{"compound": "ZnScLa₂(1 1 0) slab", "space_group": "P4mm", "system": "slab thickness = 10.0 Å", "method": "rMS-RPBEl", "remark": "doubtful: it includes the strain energy of another functional's geometry", "γ_surf [J/m2]": 0.8}
{"compound": "Sn₂TeS₆", "space_group": "P-31m", "system": "ultrathin sheet, number of layers: 4", "method": "LDA", "ionization energy [eV]": 6.1}
{"compound": "Cu₄NiPt₃", "space_group": "Amm2", "system": "V_Pt (q = 0) defect (next to 5 Cu, 1 Ni and 6 Pt), 32-atom supercell, referenced to the pure elements", "method": "WC", "remark": "doubtful: it includes the strain energy of another functional's geometry", "E_f [eV]": 1.7}
{"compound": "ordered In₀.₂₅Al₀.₇₅As₀.₅Sb₀.₅(11-20) slab", "space_group": "P3m1", "system": "slab thickness = 8.5 Å", "method": "PBEsol", "ionization energy [eV]": 5.0}
{"compound": "VO(1 0 0) slab", "space_group": "P4/nmm", "system": "slab thickness = 12.6 Å", "method": "r²SCAN", "γ_surf [J/m2]": 0.6}
{"compound": "Y6SiTe3S2", "space_group": "C2/m", "system": "(100) surface, 10.0 Å film", "method": "r²SCAN", "workfunction [eV]": 2.9}
{"compound": "Cu₂MgSiSe₃Te(0 1 0) slab", "space_group": "Cm", "system": "slab thickness = 16.3 Å", "method": "PBEsol+U", "remark": "doubtful: it includes the strain energy of another functional's geometry", "γ_surf [J/m2]": 0.5}
{"compound": "LaCuO3", "space_group": "R-3c", "system": "Co substituting for Cu, 1 in 8", "method": "HSE06", "remark": "doubtful: it includes the strain energy of another functional's geometry", "energy of substitution [eV]": -6.6}
{"compound": "MgCaLiSiN₃", "space_group": "C2/m", "method": "PET-MAD-S 1.6 (machine-learned potential)", "formation enthalpy [eV per atom]": -1.2}
{"compound": "PbCoIrMn", "space_group": "Imm2", "method": "HSE06", "mean density of states in a window of roughly ±0.4 eV centred on E_F [states/eV per atom]": 0.357, "spin polarisation near the Fermi level [%]": -2.30, "max. atomic spin moment m_s [Bohr magnetons]": 4.194}
{"compound": "MoW2O8", "space_group": "Amm2", "system": "V substituting for W (7-fold site), 1 in 6", "method": "r²SCAN", "a [Å]": 3.758, "unit-cell edge length b [Å]": 6.507, "unit-cell edge length c [Å]": 10.17, "avg. dopant–NN distance (7 neighbors) [Å]": 2.035, "ΔV/V (per-atom volumes) [%]": -0.815}
{"compound": "Ge", "system": "vanadium at a substitutional site, 1-in-54 replacement", "method": "PBEsol", "remark": "doubtful: the moment doesn't fit the electron count, so bands are partly filled on this k-mesh", "mean density of states in a window of roughly ±0.4 eV centred on E_F [states/eV per atom]": 0.146, "spin polarisation near the Fermi level [%]": 23.14, "M_tot per cell [Bohr magnetons]": 1.856, "max. atomic spin moment m_s [Bohr magnetons]": 1.583}
{"compound": "As", "space_group": "P-3m1", "system": "ultrathin sheet, number of layers: 2", "method": "HSE06+D3(BJ)", "electron affinity χ [eV]": 3.9}
{"compound": "LaVN2", "space_group": "P3121", "method": "PBEsol+DMFT", "long-time d-shell moment in the paramagnet (maximum over sites) [Bohr magnetons]": 0.231, "maximum instantaneous local moment of a d shell [Bohr magnetons]": 1.686, "quasiparticle mass enhancement factor m*/m_b": 1.230}
{"compound": "C-type Y₂O₃", "method": "HSEsol", "calculated largest spacing between adjacent energy levels near the Fermi level [eV]": 5.522, "calculated HOMO-LUMO gap [eV]": 5.522, "measured": "band gap = 5.5 eV (bixbyite)"}
{"compound": "NiCuSb2", "space_group": "P-3m1", "system": "(10-10) surface, 7.0 Å film", "method": "PBEsol", "mean density of states in a window of roughly ±0.2 eV centred on E_F [states/eV per atom]": 0.562}